In5Ga3Se5S3 (P1), neutral Se-on-In antisite (site 5 of 5), 32-atom cell, from the pure elements | PBE+D3(BJ) | formation energy 2.12 eV
AgLi3 (#225) | PET-OMAD-S (machine-learned potential) | volume 16.2 Å³/atom
C3Si5(010) surface (#8), 6.4 Å thick film | r2SCAN meta-GGA | ionization energy 4.91 eV
In4BiP3 (I4mm) | PET-MAD-S 1.6 (machine-learned potential) | shear modulus (Hill average) 13.73 GPa | Young's modulus (Hill average) 36.33 GPa | highest zone-centre vibration of the computed cell 253.0 cm⁻¹
Mo2Si8TaTi (#21), neutral molybdenum vacancy, supercell size: 24 atoms, reference: pure elements | MACE-MPA-0 (machine-learned potential) | formation energy 3.18 eV
CdHg2Te3 (#156), neutral tellurium vacancy (next to 1 Cd and 3 Hg), supercell size: 24 atoms, reference: pure elements | revPBE (remark: doubtful: it includes the strain energy of another functional's geometry) | formation energy 2.11 eV
SnPbSSe, neutral Pb-on-Se antisite in a sheet, 36-atom cell | DFT (PBE) (remark: doubtful) | work function 4.04 eV
ordered Sn0.5Ge0.5 (#216) | rev-vdW-DF2 | volume 29.7 Å³/atom
GaP (#166), neutral gallium vacancy, 28-atom supercell, Ga-rich conditions | DFT (PBEsol) | formation energy 2.93 eV
ordered Ta0.5Nb0.5P (#44), silicon substituting for phosphorus (site 3 of 6), dopant: Si, 8.33% | DFT (PBE) | lattice constant a 3.358 Å | lattice constant b 3.338 Å | lattice constant c 34.28 Å | mean distance from the doped site to its 6 nearest neighbours 2.562 Å | change in volume per atom 0.471 %
CdSe, (10-10)-oriented film, t ≈ 11 Å, outermost Se atoms replaced with Te | BLYP | electron affinity 4.06 eV
ordered Hg0.5Cd0.5S0.5Te0.5(11-20) surface (#156), 8.7 Å thick film | DFT (PBEsol) | surface energy 0.16 J/m2
ordered MgZr0.5Ti0.5S3 (#146), neutral magnesium vacancy (site 2 of 2), supercell size: 40 atoms, reference: pure elements | RPBE (remark: doubtful: it includes the strain energy of another functional's geometry) | formation energy 4.53 eV
ordered ZrSi0.5Ge0.5 (#31) | DFT (PBEsol) (remark: without LO-TO splitting) | highest zone-center phonon frequency 353 cm-1
PbSe3Sn, 2D form | SCAN | density of states within about 0.4 eV of the Fermi level 0.314 states/eV per atom
ordered Mg0.375Zn0.625Te (#25) | r2SCAN meta-GGA | lattice constant a 4.403 Å | lattice constant b 17.71 Å | lattice constant c 6.253 Å
Sb2Se3 (Pnma), sheet, 2 layers | PBE+D3(BJ) | ionization energy 4.96 eV; vs lab value: Sb2Se3 (orthorhombic, Pbnm setting, Pnma): ionisation energy = 5.13 eV ((100) face, XPS valence band edge and secondary electron cut-off)
D019 MoCo3 (P63/mmc), (0001) surface, 8.2 Å film | DFT (PBE) | net magnetic moment 0.39 μB/atom
As2Ga3P(10-10) surface (#186), 10.2 Å thick film | PET-MAD-S 1.6 (machine-learned potential) | surface energy 0.63 J/m2
ordered Hf0.5Zr0.5In (#11) | DFT (PBEsol) | lattice constant a 5.721 Å | lattice constant b 4.100 Å | lattice constant c 7.582 Å | density 9.326 g/cm³ | mean distance to the nearest neighbour 2.841 Å | β of the conventional cell 90.19 °
CNNb2 (#166) | DFT (PBE) (remark: doubtful: it includes the strain energy of another functional's geometry) | formation energy -0.94 eV/atom
ordered SrSe0.75S0.25 (#221), neutral sulfur vacancy, supercell size: 32 atoms, reference: pure elements | r2SCAN+rVV10 (remark: doubtful: it includes the strain energy of another functional's geometry) | formation energy 5.42 eV
ordered PbTe0.5Se0.5 (#123) | DFT-LDA (remark: doubtful: it includes the strain energy of another functional's geometry) | energy of mixing from PbTe and PbSe in the Fm-3m structure 34.49 meV/atom
ordered InP0.5Sb0.5 (#156), neutral indium antisite on the antimony site (site 2 of 2), supercell size: 32 atoms, reference: pure elements | MACE-MPA-0 (machine-learned potential) | formation energy 0.91 eV
O3-type CrNaS2 | r2SCAN meta-GGA | lattice constant a 3.578 Å | lattice constant c 19.34 Å; vs lab value: a = 3.554 Å
beta-Ga2O3 (C2/m), (100) surface, 18.2 Å film | rSCAN | calculated smallest direct gap 2.577 eV; vs lab value: bulk Ga2O3 (β, C2/m): smallest direct gap = 4.9 eV (ARPES)
fcc La (Fm-3m), Y substituting for La, 1 in 27 | WC (remark: doubtful: it includes the strain energy of another functional's geometry) | substitution energy 0.32 eV
Hf2S6Zr, 2D form | HSE06@PBE | calculated band gap 2.08 eV
NbPS (#71) | DFT (PBEsol) | volume 15.8 Å³/atom; vs lab value: volume = 16.08 Å³/atom (diffraction)
LiGaCl4 (C2/m), sheet, 2 layers | HSE06@PBE | ionization energy 8.77 eV
W2Se3Te (Pmc21), sheet, 2 layers | PET-OMat-S+D3(BJ) (machine-learned potential) | cleavage energy 0.58 J/m2
Au3K3Sb2 (#166) | DFT (PBEsol) | calculated band gap 0.90 eV